Crystal & Space group & System & Theory & Remark & Result & measured \\
\hline
Cd₄S₂SeTe & I4̄m2, #119 & at p = 1.5 GPa & r2SCAN meta-GGA & - & mean density of states in a window of roughly ±0.2 eV centred on EF 0.113 states/eV per atom & - \\
Pd₃S₃Se₂W & Cm, #8 & - & r2SCAN meta-GGA & doubtful: the average over energy may be far from the value at the Fermi level itself, and can even change the other way & mean density of states in a window of roughly ±0.2 eV centred on EF 0.411 states/eV per atom & - \\
C₄MoTa₂V & R3m, #160 & - & HSE06 hybrid DFT & - & E_form -0.4 eV/atom & - \\
Ag₂BaF₈Ti & P2/m, #10 & at p = 4 GPa & r2SCAN meta-GGA & - & static εr 9 & - \\
Cu₃O₃TeV & R3m, #160 & - & LDA+U & - & directional harmonic mean hole mass ⟨1/mh*⟩⁻¹ 1.748 m0; G_Hill 18.04 GPa; modulus of elasticity (Hill average) 47.07 GPa; elastic constant C11 89.98 GPa; elastic constant C12 40.77 GPa & - \\
IrMoTiV & F4̄3m, #216 & - & TPSS & - & E_form -0.5 eV/atom & - \\
Rb2HfBr6 & I4/m & - & DFT (PBEsol) & - & lattice constant a 7.461 angstrom; lattice constant c 10.74 angstrom; volumetric mass density 4.605 g/cc; mean distance to the closest neighbouring atom 2.818 angstrom; average bond length from Rb to its 12 closest atoms 3.756 angstrom & - \\
Mo₇Ta₂W₃ & Immm, #71 & - & r2SCAN meta-GGA & - & atomic volume 16 Å^3/atom & - \\
Ca2Al2S5 & Ima2 & - & DFT (PBEsol) & - & atomic volume 21 Å^3/atom & - \\
CdSSe₄Zn₄ & I4̄m2, #119 & - & HSE06 hybrid DFT & - & calculated lowest direct band-gap energy E_dir 2.159 eV & - \\
NiAs-type AsTi & - & +4.5% [112̄0]/[11̄00] shear strain & r2SCAN meta-GGA & - & electron-phonon mass enhancement parameter λ 0.344; electron MFP at room temperature 4.039 nm & - \\
MgLaAgGe2 & F222 & - & SevenNet-0 (machine-learned potential) & - & highest Gamma-point phonon wavenumber of the calculated cell 249.5 cm^-1 & - \\
rutile O₂Sn & - & uniaxial strain ∥ [001]: +3.6% & rigid-ion Morse (force field) & - & strain energy 15.94 meV per atom; longitudinal stress in uniaxial tension (+) or compression (−) 11.70 GPa & - \\
B₂GaNSb₂ & P3m1, #156 & - & DFT (PBEsol) & - & mean density of states in a window of roughly ±0.2 eV centred on EF 0.085 states/eV per atom; G_Hill 66.67 GPa; modulus of elasticity (Hill average) 164.6 GPa; elastic constant C11 201.5 GPa; elastic constant C12 62.52 GPa; elastic constant C13 39.20 GPa & - \\
As₃In₇P₂Sb₂ & R3m, #160 & - & HISS & - & calculated lowest direct band-gap energy E_dir 0.227 eV & - \\
theta-Al2Cu & I4/mcm & - & PET-OMAD-S (machine-learned potential) & - & bulk modulus B0 101 GPa & bulk modulus 117 GPa (powder, equation of state fit) \\